| crystal | symmetry | system | theory | remark | mean atomic volume [Å³ per atom] | experimental value |
|---|---|---|---|---|---|---|
| In2GaBNP3 | P1 | +2% biaxial strain in the (010) plane | SevenNet-0+D3(BJ) (machine-learned potential) | - | 17.7 | - |
| GeSe | P63/mmc | -1.2% biaxial strain in the (10-10) plane | hybrid DFT (HSE06) | - | 22.2 | unstrained GeSe (Pnma): volume 22.91 Å³/atom (diffraction) |
| orthorhombic CoV11 | Immm | +2.4% uniaxial strain along [001] | MEAM (force field) | - | 13.6 | - |
| hexagonal AsBeNa | P6_3/mmc | -1% biaxial strain in the (10-10) plane | DFT (PBEsol) | - | 18.2 | unstrained AsBeNa (P63/mmc): volume 18.85 Å³/atom (diffraction) |
| tetragonal PPbPt5 | P4/mmm | +1.2% biaxial strain in the (110) plane | r2SCAN+rVV10 | - | 16.5 | - |
| triclinic C6H4BrNO2 | P-1 | at 1.5 GPa | HSE06+D3 | - | 10.6 | C6H4BrNO2 (P-1) at ambient pressure: volume 11.70 Å³/atom (100 K, diffraction) |
| monoclinic Fe2MnPd2Pt | P2/m | - | PET-OMat-S (machine-learned potential) | not the ground state | 14.2 | - |
| trigonal CsMoO6Se | P312 | - | MACE-MPA-0 (machine-learned potential) | - | 18.0 | - |
| monoclinic S4Sn3Te4Ti | C2 | - | MACE-MPA-0 (machine-learned potential) | - | 28.1 | - |
| rhombohedral SrTiO3 (strontium titanate) | R-3c | - | DFT (r2SCAN) | - | 11.9 | SrTiO3 (Pm-3m): volume 11.91 Å³/atom (diffraction) |
| Sr3Ga2S6 | I4/mmm | - | DFT (PBEsol) | - | 23.3 | - |
| monoclinic Al5RhTi2 | C2/m | - | DFT (PBEsol) | - | 15.2 | - |